Task: estimate the mBJ result for CdCu4Se8Si2Zn (space group Pm).
Answer: theoretical energy gap 1.22 eV

Task: estimate the HSE06@PBE result for AsB3Ga3N5 (space group Cm) (+2.4% uniaxial strain along [100]).
Answer: theoretical minimum direct energy gap 1.354 eV

Task: estimate the GGA-PBE result for PbSnSTe (space group R3m) (at 0.5 GPa).
Answer: relative volume variation -1.456 %

Q: What does PET-OMat-S (machine-learned potential) give for HgMg3STe3 (space group P3m1)?
A: The lowest ω_opt(Γ) (< 0 if imaginary) is 21.93 1/cm.

Q: What does PBEsol0 give for AsIn3P2 (space group I-4m2)?
A: The theoretical minimum direct energy gap is 1.253 eV.

Q: What does GGA-PBE give for FeNi6Pt (space group P4/mmm) (+0.75% uniaxial strain along [001])?
A: The mean transverse normal strain is -0.268 %.

Task: estimate the GGA-PBEsol result for tetragonal O3PbV (+0.8% biaxial strain in the (110) plane).
Answer: atomic volume 13.5 A^3/atom
In experiments on unstrained O3PbV (P4mm), the volume is 13.53 Å³/atom (300 K, diffraction).

Q: What does PET-MAD-S 1.6 (machine-learned potential) give for Si2TaZr (space group R-3m)?
A: The Voigt–Reuss–Hill shear modulus is 54.79 GPa, the Hill-averaged Young's modulus is 145.3 GPa, the elastic stiffness coefficient c11 is 213.3 GPa, the elastic stiffness coefficient c12 is 78.90 GPa, the elastic stiffness coefficient c13 is 122.3 GPa and the elastic stiffness coefficient c33 is 177.6 GPa.

Task: estimate the r²SCAN result for F6MnNiRb (space group Imma).
Answer: largest atomic spin magnetic moment 3.780 μ_B

Task: estimate the GGA-PBE result for AgF6FeK2 (space group Fm-3m) (+1% uniaxial strain along [111]) (remark: not the ground state).
Answer: largest atomic spin magnetic moment 4.093 μ_B, strain-induced change in total energy 0.675 meV atom⁻¹ and axial stress under uniaxial loading (tensile positive) 0.152 GPa

Q: What does MACE-MPA-0 (machine-learned potential) give for Mo3Ta (space group Pm-3n)?
A: The atomic volume is 16.6 A^3/atom.

Q: What does GGA-PBEsol give for LiInHf2O6 (space group Pmm2)?
A: The formation enthalpy is -2.68 eV/atom.

Task: estimate the PW91 result for Ge7C (space group Amm2).
Answer: formation enthalpy 0.33 eV/atom

Task: estimate the PET-OMat-S (machine-learned potential) result for GeSi2 (space group Imma) (at 1.5 GPa).
Answer: lowest ω_opt(Γ) (< 0 if imaginary) 100.6 1/cm

Task: estimate the GGA-PBEsol result for O4SnTe (space group Cmmm) (at 5 GPa).
Answer: cell length a 6.878 Å, cell length b 6.892 Å, lattice parameter c 3.285 Å, volumetric mass density 6.618 g cm⁻³, mean nearest-neighbor separation 2.078 Å and minimum distance from Te to its nearest neighbors 2.151 Å

Q: What does GGA-PBE give for ordered InP0.6As0.4 (space group R3m) (remark: doubtful)?
A: The Voigt–Reuss–Hill shear modulus is 27.17 GPa, the Hill-averaged Young's modulus is 69.87 GPa, the elastic stiffness coefficient c11 is 95.10 GPa, the elastic stiffness coefficient c12 is 38.56 GPa, the elastic stiffness coefficient c13 is 29.32 GPa and the elastic stiffness coefficient c33 is 105.1 GPa.